Computed values

Compound & Space group & System & measured & Method & Calculated VBM–CBM gap [eV] \\
\hline
nitrogen oxide trifluoride & P63mc, hexagonal & - & - & HSE06 & 7.66 \\
BaHgGe & P-6m2 & - & - & r2SCAN & 0.00 \\
Bi3Se4Br & C2/m, monoclinic & - & - & r2SCAN+rVV10 & 1.29 \\
CaGeP2S6 & Pc, monoclinic & - & - & HSE06 & 3.05 \\
FeWP & Pnma, orthorhombic & - & - & PBE & 0.00 \\
Rh2BaGe4S6 & Pbca, orthorhombic & - & - & HSE06 & 2.06 \\
Mg2MnSbN & P4/mmm & - & - & HSE06 & 0.87 \\
Ga2Cu2Te3Se & C2, monoclinic & - & - & HSE06 & 1.28 \\
BiLiO2 & Pccm, orthorhombic & start: r²SCAN & - & GW (G0W0@r2SCAN) & 3.64 \\
RbTa(BO3)2 & R-3 & - & - & HSE06 & 4.58 \\
GaBi8B23S48 & P1, triclinic & - & - & HSE06 & 2.90 \\
CaPd2I6 & C2/m & - & - & HSE06 & 0.92 \\
LiKSiF6 & P312, trigonal & - & - & r2SCAN+rVV10 & 8.34 \\
mercury(I) sulfate & C2/c, monoclinic & - & - & r2SCAN+rVV10 & 2.75 \\
scheelite-type barium tungstate & - & - & - & DD-r2SCANH with spin-orbit coupling & 7.86 \\
ZnLaSbO & P4/nmm, tetragonal & - & - & HSE06 & 0.61 \\
CdAlSbTe & Pmn21 & - & - & r2SCAN & 1.49 \\
orthorhombic Ga2Se3 & Imm2 & - & Ga2Se3 (phase not stated): band gap = 2.0 eV & HSE06 & 1.56 \\
VCs2SbO6 & P21/m, monoclinic & - & - & HSE06 & 4.40 \\
Mg2H2Te & P-3m1, trigonal & - & - & HSE06 & 1.52 \\
SnCaP2Se6 & P21, monoclinic & - & - & HSE06 & 2.43 \\
strontium metaniobate & Pbcn, orthorhombic & - & SrNb2O6 (P21/c): band gap = 4.18 eV (powder, UV-vis diffuse reflectance absorption edge) & HSE06 & 5.32 \\
Ga3PdCa & Cmcm, orthorhombic & - & - & r2SCAN & 0.00 \\
Y2Se2S & Cmcm & - & - & HSE06 & 1.27 \\